Crystal & Symmetry & System & lab value & Theory & Remark & Result \\
\hline
orthorhombic SnGeSe$_2$ & Pmc2$_1$ & ultrathin sheet, 4 layers thick & - & rev-vdW-DF2 & - & average nearest-neighbor distance 2.643 Å; z$_{max}$ − z$_{min}$ of the atomic positions 19.72 Å; average interlayer spacing 5.627 Å \\
tetragonal cesium manganese phosphide CsMn$_2$P$_2$ & I4/mmm & neutral point defect Vac$_\text{Cs}$, supercell of 25 atoms & - & PBEsol & - & average outward movement of the atoms coordinating the defect site -0.029 Å; maximum host-atom displacement 0.174 Å \\
RbNaLi2O2 & Pmn21 & (100) surface, 5.2 Å film & - & PBEsol & - & average nearest-neighbor distance 1.971 Å; slab thickness between the outermost nuclei 5.810 Å; minimum interatomic distance 1.725 Å \\
cubic hafnium zirconium nitride Hf$_3$ZrN$_4$ & Pm$\bar{3}$m & point defect C$_\text{N}$ (next to 6 Hf), C doping level: 12.5% & - & PBE & - & lattice parameter a 4.565 Å; mean dopant–neighbour distance over the 6 closest atoms 2.260 Å; relative change in volume per atom 1.027 % \\
tetragonal Si$_5$GeN$_8$ & I$\bar{4}$ & - & - & PBE+D3(BJ) & - & computed largest energy gap near the Fermi level 3.734 eV; computed occupied-unoccupied gap 3.734 eV \\
tetragonal In$_4$AsP$_2$Sb & P$\bar{4}$2m & - & - & PBEsol & - & Voigt–Reuss–Hill shear modulus 25.75 GPa; Hill-averaged Young's modulus 66.97 GPa; highest Γ-point phonon frequency of the simulation cell 291.4 cm^-1; mixing enthalpy with respect to P$\bar{4}$3m In$_4$P$_3$Sb and P$\bar{4}$3m In$_4$As$_3$Sb 2.084 meV per atom; ν$_{VRH}$ 0.300; empirically predicted hardness H$_V$ 3.888 GPa \\
monoclinic yttrium scandium indium nitride YSc$_2$In$_2$N$_5$ & Cm & neutral point defect Vac$_\text{Sc}$ (site 2 of 2), 30 atoms per supercell, pure elements as reference & - & PBEsol & - & E$_{form}$ 9.28 eV \\
cerussite (lead carbonate) & Pnma & - & a = 6.141, b = 5.179, c = 8.492 Å (diffraction, on the paper's own axes), density 6.55 g/cm³ (cerussite) & PBE & - & lattice parameter a 6.283 Å; cell parameter along the b axis 5.237 Å; cell length c 8.567 Å; mass per unit volume 6.296 g/cm³; average nearest-neighbor distance 1.563 Å; minimum interatomic distance 1.302 Å \\
CsRb & P21/m & (010) surface, 12.6 Å film & - & PET-MAD-S 1.6 (machine-learned potential) & - & specific surface energy 0.06 J m-2 \\
Mg-Sn compound Mg$_3$Sn & - & (0001) surface slab, roughly 10 Å in thickness, outermost Mg sites occupied by Cd & - & PBEsol & - & average nearest-neighbor distance 3.105 Å; z$_{max}$ − z$_{min}$ of the atomic positions 7.830 Å; nearest-neighbour distance from a substitution site to the rest of the slab 3.144 Å \\
CuPt-ordered Ga2PAs & R3m & (11-20) surface, 7.8 Å film & - & PBEsol+D3(BJ) & - & conduction band minimum below the vacuum level 4.00 eV \\
hexagonal Hf-In compound Hf$_6$In$_5$ & P6$_3$/mmc & - & - & SevenNet-0 (machine-learned potential) & - & bulk elastic modulus 96 GPa \\
BiSb5Te9 & Cm & sheet, 2 layers & - & r2SCAN+D3(BJ)-ATM & - & conduction band minimum below the vacuum level 4.26 eV \\
monoclinic yttrium scandium niobium oxide Y$_2$ScNbO$_7$ & Cm & - & - & PBE & without LO-TO splitting & ω$_{max}$(Γ) 852 cm^-1 \\
GeSe2 & I-42d & (110) surface, 15.0 Å film & bulk GeSe2 (P21/c): band gap 2.5 eV (crystalline) & HSE06 & - & computed minimum direct band gap 2.346 eV \\
tetragonal barium silver arsenide BaAg$_2$As$_2$(100) slab & I4/mmm & 9.0 Å thin film & - & PBE & - & DOS near E$_F$ (about ±0.2 eV) 0.219 states/eV per atom \\